{"formula": "ordered In0.5Ga0.5S", "sg": "R3m, rhombohedral", "case": "neutral Ga_In center, periodic cell with 28 atoms", "xc": "HSE06@PBE", "calculated max. energy gap near EF [eV]": 1.758, "calculated HOMO-LUMO gap [eV]": 1.758}
{"formula": "Hg2Zn4Se5Te", "sg": "P3m1, trigonal", "xc": "SevenNet-0+D3(BJ) (machine-learned potential)", "ΔEf [eV atom⁻¹]": -0.45}
{"formula": "β-brass (CuZn)", "sg": "Pm-3m", "case": "Fe substituting for Cu, 12.5% Fe", "xc": "DFT-PBEsol", "a-axis length [Å]": 2.900, "average of the 8 shortest interatomic distances from the doping site [Å]": 2.502, "relative variation of the volume per atom [%]": -0.619}
{"formula": "GaAlO3", "sg": "R-3, rhombohedral", "case": "(11-20) face, film thickness 7.4 Å", "xc": "DFT-PBE", "IP [eV]": 7.02}
{"formula": "β-diniobium nitride", "case": "W_Nb center, site fraction 1/18", "xc": "DFT-PBEsol", "a-axis length [Å]": 5.257, "c-axis lattice parameter [Å]": 4.938, "average of the 3 shortest interatomic distances from the doping site [Å]": 2.110, "relative variation of the volume per atom [%]": -0.531}
{"formula": "L12 TiPt3", "xc": "DFT-r2SCAN", "volume [Å3/atom]": 15.1, "expt.": "volume = 14.80 Å³/atom (diffraction)"}
{"formula": "Ru2N", "sg": "R-3m", "case": "(11-20) surface, 6.9 Å film", "xc": "DFT-r2SCAN", "WF [eV]": 5.64}
{"formula": "ordered Sc0.5Al0.5N", "sg": "Cm, monoclinic", "xc": "DFT-PBEsol", "a-axis length [Å]": 5.937, "unit-cell parameter b [Å]": 10.25, "c-axis lattice parameter [Å]": 4.653, "density [g/cm³]": 3.516, "avg. NN distance rNN [Å]": 1.940, "angle between the a and c axes of the conventional cell [°]": 90.05}
{"formula": "calcite-type titanium borate", "sg": "R-3c, rhombohedral", "xc": "DFT-PBEsol", "remark": "doubtful", "electronic density of states near the Fermi level (within about 0.4 eV) [states/eV per atom]": 0.527, "spin polarization P close to the Fermi level [%]": 99.03}
{"formula": "In3SbAs2", "sg": "Cmc21", "xc": "DFT-PBE", "remark": "doubtful: it includes the strain energy of another functional's geometry", "ΔEf [eV atom⁻¹]": -0.17}
{"formula": "ordered Rb2S0.5Te0.5", "sg": "R-3m, rhombohedral", "case": "neutral V_S center, pure-element reservoirs, 24-atom supercell", "xc": "DFT-PBEsol", "remark": "doubtful: it includes the strain energy of another functional's geometry", "ΔEf [eV]": 3.51}
{"formula": "KAlF4", "case": "(100) film, about 7 Å thick (on the ordered crystal's own axes), with Br for the outermost F", "xc": "PBE+D4", "conduction band minimum below the vacuum level [eV]": 2.57}